First-principles data

Crystal, Symmetry, System, experiment, Functional, Remark, Volume [Å3/atom]
eta-Cu2In, -, -, -, GGA-PBEsol, -, 14.7
trigonal CuBiAsCl, P3m1, -, -, DFT-LDA, -, 25.9
orthorhombic Fe2PtNi5, Pmm2, +2% uniaxial strain along [001], -, PET-OMat-S (machine-learned potential), -, 11.8
orthorhombic Mo2PtAg, Pmm2, -3.6% uniaxial strain along [010], -, PET-OMat-S (machine-learned potential), -, 15.6
cubic perovskite CaZrO3, -, at 3 GPa, CaZrO3 (Pm-3m) at ambient pressure: volume 12.99 Å³/atom (diffraction), rigid-ion Morse (force field), -, 13.8
tetragonal Pb3Sn2Se2Te3, I4mm, at 6 GPa, -, PET-OMat-S (machine-learned potential), -, 28.9
cubic AgCuPdAl, F-43m, -, -, PET-MAD-S 1.6 (machine-learned potential), -, 14.3
tetragonal BTaO4, I4_1/amd, -, volume 8.82 Å³/atom (diffraction), r²SCAN, -, 8.8
cubic Fe, Fm-3m, +0.8% biaxial strain in the (001) plane, "unstrained Fe (Im-3m): volume 11.70 Å³/atom (8 K, diffraction)", GGA-PBEsol, doubtful, 9.9
W2Mo2S5Se3, P3m1, -, -, PBE+D3(BJ), -, 18.2
monoclinic Ti6TaVC4, Cm, at 9 GPa, -, SevenNet-0 (machine-learned potential), -, 12.4
tetragonal CoRuSi4, I4_1/amd, -, -, MACE-MPA-0 (machine-learned potential), -, 14.0
TiSi2O6, C2, -1.2% uniaxial strain along [010], -, rigid-ion Morse (force field), -, 14.2
hexagonal SnGe, P6_3/mmc, -, -, GGA-PBE, -, 25.2
hexagonal AgCuSn2, P-6m2, -, -, PET-OMat-S (machine-learned potential), -, 21.7
tetragonal CsGeBrI2, P4/mmm, -, -, GGA-PBEsol, -, 37.8
NaCl-type AlAs, -, -, AlAs (F-43m): volume 22.67 Å³/atom (diffraction), GFN1-xTB (tight binding), -, 16.6
orthorhombic Hf3SiO8, Immm, Immm order, -, GGA-PBEsol, -, 11.2
Au4NF, P-43m, at 5 GPa, -, PBE+D3, -, 18.1
orthorhombic Na2YSe2F, Cmmm, -, -, r²SCAN, -, 24.0
orthorhombic Nb2Ru4CuAl3, Amm2, +0.8% biaxial strain in the (010) plane, -, GGA-PBEsol, -, 14.2
α-quartz SiO2, -, -, volume 12.56 Å³/atom (diffraction), GGA-PBE, -, 13.4
Ca2InGe, Fmmm, -, -, GGA-PBE, -, 26.0
IrRhCo2, Cm, +2% uniaxial strain along [010], -, PET-OMat-S (machine-learned potential), -, 12.7
trigonal HfZrCrN3, P3m1, -, -, PET-OMat-S (machine-learned potential), -, 10.8
rhombohedral Sn3PtS8, R-3m, +1.6% biaxial strain in the (0001) plane, -, GGA-PBE, -, 24.4
CuAu-ordered AlGaAs2, -, -, -, GGA-PBE, -, 23.7
orthorhombic MnFePt3Ni3, Pmm2, -, -, PET-OMat-S (machine-learned potential), -, 13.2
MgZn2S3, P3m1, -, -, GGA-PBEsol, -, 20.3
tetragonal Ta5NbSb2, P-4m2, +1% biaxial strain in the (001) plane, -, r²SCAN, -, 18.6
trigonal GaBNP, P3m1, -, -, GGA-PBEsol, -, 11.7
hexagonal Mg2Pt, P6_222, -2% biaxial strain in the (10-10) plane, -, PET-OMat-S (machine-learned potential), -, 18.7